DFT results

According to PET-OMat-S (machine-learned potential), trigonal GaAl5P5N in P3m1 has a polycrystalline shear modulus in the Voigt-Reuss-Hill approximation of 42.36 GPa, an aggregate Young's modulus Y (VRH) of 109.4 GPa, an elastic modulus C11 of 140.9 GPa, an elastic modulus C12 of 66.83 GPa, an elastic modulus C13 of 46.00 GPa and an elastic modulus C33 of 189.7 GPa.
According to PBEsol+SOC, tetragonal NdPd2Sn2 in I4/mmm (-3% [100] uniaxial strain, lateral dimensions fixed) has a total magnetic moment per atom of 0.72 μ_B/atom.
According to DFT-r2SCAN, tetragonal MgTaCo6 in P4/mmm has an aggregate shear-wave velocity V_S of 2.829 km/s and a Debye temperature Θ_D from the average sound velocity of 410.8 K.
At the HSE12 level, triclinic C10H14O4Pt in P-1 (pressure: 1.5 GPa) shows an electron effective mass of 2.34 m_0.
At the r2SCAN+D3(BJ) level, triclinic C6H12O2 in P-1 shows an a-axis lattice constant of 4.631 Å, a b-axis lattice constant of 7.471 Å, a unit-cell parameter c of 9.823 Å, a density ρ of 1.176 g cm⁻³ and a mean NN distance of 1.116 Å. In the lab, C6H12O2 (P-1) shows a = 4.727, b = 7.696, c = 10.139 Å (single crystal, 150 K, single-crystal X-ray diffraction, on the paper's own axes).
At the DFT-r2SCAN level, cubic NbCu3 in Pm-3m (remark: doubtful) shows a bulk modulus K of 151 GPa.
At the SevenNet-l3i5 (machine-learned potential) level, rhombohedral SrPdBr6 in R-3 shows a frequency of the lowest Γ-point optical mode (negative values denote imaginary frequencies) of 41.86 cm^-1.
At the DFT (LDA) level, LiBeP in P63/mmc shows a heat of formation of -0.57 eV atom⁻¹.
According to DFT (LDA), m-ZrO2 (under +1.5% shear between [010] and [100]) has a calculated E_g of 3.60 eV. In experiments on unstrained ZrO2 (monoclinic, P21/c), the band gap is 5.83 eV (direct).
According to WC, GaAlBi2 in Aem2 (remark: doubtful: it includes the strain energy of another functional's geometry) has a total-energy difference E − E(ordered I-42d) of -0.493 meV per atom.
According to DFT-PBEsol, monoclinic TiAl5TaRe2 in Cm has a heat of formation of -0.24 eV atom⁻¹.
At the mBEEF level, cubic EuHg in Pm-3m (initially CsCl-type) (remark: doubtful: it includes the strain energy of another functional's geometry) shows a heat of formation of -0.64 eV atom⁻¹.
According to MACE-MPA-0 (machine-learned potential), orthorhombic Ta2RuPt in Cmmm (+1.6% axial strain in the [001] direction) (remark: doubtful) has a V/N of 16.3 Å³/atom.
According to PET-OMAD-S+D3(BJ) (machine-learned potential), rhombohedral C3H12InN in R3m has a V/N of 10.1 Å³/atom.
According to DFT-r2SCAN, SrPtSb in P63/mmc has a heat of formation of -1.07 eV atom⁻¹.
According to DFT-PBEsol, monoclinic InAl7As7P in Cm (pressure: 8 GPa) (remark: doubtful) has an electron effective mass of 0.31 m_0.
According to DFT-r2SCAN, trigonal Ca2SF2 in P-3m1 has an elastic modulus C33 of 136.4 GPa, an elastic modulus C44 of 51.41 GPa, a polycrystalline Poisson's ratio ν (Hill average) of 0.254, a polycrystalline P-wave velocity of 6.710 km/s, an aggregate shear-wave velocity V_S of 3.854 km/s and a Debye temperature Θ_D from the average sound velocity of 493.1 K.
At the LAK level, orthorhombic WAu3 in Pmmn shows an electronic density of states near the Fermi level (within about 0.2 eV) of 1.010 states/eV per atom.
At the DFT-r2SCAN level, orthorhombic Pd3Cu3Au2 in Cmmm (-1% isotropic strain within the (001) plane) shows a longest Cu bond length in the first coordination shell of 2.855 Å and a strain perpendicular to the (001) plane of 1.408 %.
At the DFT-PBEsol level, monoclinic MoAs2 in C2/m shows a V/N of 16.6 Å³/atom. Experiment gives MoAs2 (C2) a volume of 16.77 Å³/atom (diffraction).
According to rev-vdW-DF2, trigonal TiReS4 in P-3m1 (pressure: 2 GPa) has a calculated E_g of 0.00 eV.
At the DFT-PBEsol level, trigonal MnScSb2 in P-3m1 shows a V/N of 21.6 Å³/atom.
At the DFT-HSE06 level, monoclinic BeSnPBi in Cc shows a calculated E_g of 0.39 eV.
At the DFT-r2SCAN level, tetragonal MgV2O4 in I4_1/amd (pressure: 5 GPa) shows an a-axis lattice constant of 5.809 Å, a unit-cell parameter c of 8.511 Å, a density ρ of 4.399 g cm⁻³, a mean NN distance of 1.947 Å, a shortest O nearest-neighbour distance of 1.928 Å and a longest O bond length in the first coordination shell of 2.036 Å. In experiments on MgV2O4 (spinel, Fd-3m) at ambient pressure, the density is 4.246 g/cm³ (X-ray density).